Calculated properties

When Dy₂Pd₂Si₃ in Cmcm, #63 is calculated with DFT (r2SCAN) (remark: 4f moments left out), the net magnetization is 0.00 Bohr magnetons per atom.
We ran DFT (r2SCAN) on stannite Ag₂CdSnS₄ and found that its mass per unit volume is 4.86 g/cm^3, its E_hull (compound itself excluded from the hull) is 8 meV per atom and its cohesive energy is 3.19 eV atom⁻¹. When Ag2CdSnS4 (orthorhombic, Cmc21) is measured, the density is 4.9521 g/cm³ (X-ray density).
We ran band alignment in G0W0 (on r2SCAN's bands) on ordered Mg₀.₂₅Hg₀.₇₅Te(110) surface in P-43m, #215 (against: CdTe) and found that its quasiparticle ionisation energy (IE) from G_0W_0 is 5.96 eV, its electron affinity χ at the G_0W_0 level is 5.16 eV, its electron injection barrier from CdTe (G0W0) is -0.67 eV, its G0W0 hole injection barrier from CdTe is -0.34 eV and its minimum carrier injection barrier from CdTe in G0W0 is -0.67 eV.
We ran hybrid DFT (HSE06) on SrLaCuS₃ in Pnma, #62 and found that its calculated band-gap energy is 1.97 eV. Experimentally, SrLaCuS3 (alloy, Pnma) has a band gap of 1.86 eV (diffuse reflectance).
We ran r2SCAN, against HSE06's band edges on a H interstitial defect in ordered CuAlTe₀.₅S₁.₅ in C2, #5 and found that its donor depth below Ec is 1.45 eV, its ionisation energy of the defect's deepest level with respect to the closer band edge is 1.19 eV, its acceptor charge transition level referenced to the VBM is 1.19 eV and its E_f(H_i⁺, EF = E_VBM) is 0.81 eV.
When dipotassium manganate (K₂MnO₄) in Pnma, #62 is calculated with r2SCAN+U (remark: the magnetic order is undecided), the largest atomic magnetic moment is 0.81 Bohr magnetons, the saturation magnetization is 0.10 T and the energy advantage of parallel spin alignment over the best alternative arrangement is 0.0 meV per magnetic atom.
When Cd₅OS₄ in I-4m2, #119 (atoms: as cut) is calculated with G0W0 from r2SCAN, the one-shot GW band gap is 1.93 eV.
When Nb₂Ni₃Ga(10-10) surface in P6₃/mmc, #194 is calculated with DFT (r2SCAN), the specific surface energy is 2.40 J m⁻².
We ran DFT (r2SCAN) on interstitial H in ScFeGa3 in Pm-3m and found that its binding energy of a single interstitial H atom is -0.41 eV, its partial atomic volume of a single added H atom is 2.1 Å^3 and its Δμ_tot of the cell upon incorporation of a single H atom is 0.15 Bohr magnetons.
When Nb13V26C26O in R-3 (no spin) is calculated with DFT (r2SCAN), the atomic volume is 11.0 Å³/atom.
We ran r2SCAN+rVV10 on the (101) surface of SrNbO3 in Pnma and found that its specific surface energy is 1.51 J m⁻².
When the (001) surface of Zr4N3 in C2/m is calculated with DFT (r2SCAN), the WF is 3.37 eV.
We ran DFT (r2SCAN) on La2BiO2 in I4/mmm and found that its bulk modulus K is 64 GPa.
When a Ga-on-Si substitution in α-quartz silicon(IV) oxide in P3₂21, #154 is calculated with the study of a defect (r2SCAN, along one configuration coordinate), the FWHM of the defect emission band at room temperature is 0.84 eV and the Huang-Rhys factor of the defect is 17.6.
When La₅CuBi₃(10-12) surface in P6₃/mcm, #193 is calculated with DFT-PBEsol, the specific surface energy is 0.87 J m⁻².
When ScFe₂Si₂ in Pbcm, #57 is calculated with DFT (r2SCAN), the atomic volume is 13.2 Å³/atom. As measured, it has a volume of 13.44 Å³/atom (diffraction).
We ran RPBE on Cd₂InSb₅(10-1) surface in C2/m, #12 and found that its specific surface energy is 0.06 J m⁻².
We ran the study of a defect (r2SCAN+rVV10, against HSE06's band edges, with one trapped carrier's self-interaction removed) on interstitial Li in W2NCl9 in P21/c and found that its defect formation energy at mid-gap under the most favorable growth conditions is -0.44 eV and its interstitial E_f at EF = Eg/2 (elemental chemical potential) is -3.75 eV.
We ran DFT (r2SCAN) on Cu2MgSiTe4 in I-42m and found that its r2SCAN high-frequency relative permittivity is 9.25.
When U3Ge in Pm-3m is calculated with DFT (r2SCAN) (remark: the magnetic order is undecided), the net magnetization is 0.48 Bohr magnetons per atom.
We ran optB86b-vdW on K2Pt2Ge in P-3m1 and found that its mass per unit volume is 5.52 g/cm^3, its E_hull (compound itself excluded from the hull) is 89 meV per atom and its electronic DOS g(EF) is 0.45 per eV per atom.
When ordered PdSn₀.₀₆₂₅Si₀.₉₃₇₅ in Cm, #8 is calculated with DFT (r2SCAN), the mass per unit volume is 7.72 g/cm^3, the E_hull (compound itself excluded from the hull) is 18 meV per atom, the cohesive energy is 4.83 eV atom⁻¹ and the electronic DOS g(EF) is 0.26 per eV per atom.
We ran r2SCAN+rVV10 on CdAlSbS in Cc, #9 and found that its mass per unit volume is 4.59 g/cm^3, its E_hull (compound itself excluded from the hull) is 66 meV per atom and its cohesive energy is 3.26 eV atom⁻¹.
We ran hybrid DFT (HSE06) on SnSb₄Te₇ in P-3m1, #164 and found that its calculated minimum direct energy gap is 0.42 eV and its calculated band gap including spin-orbit coupling is 0.00 eV.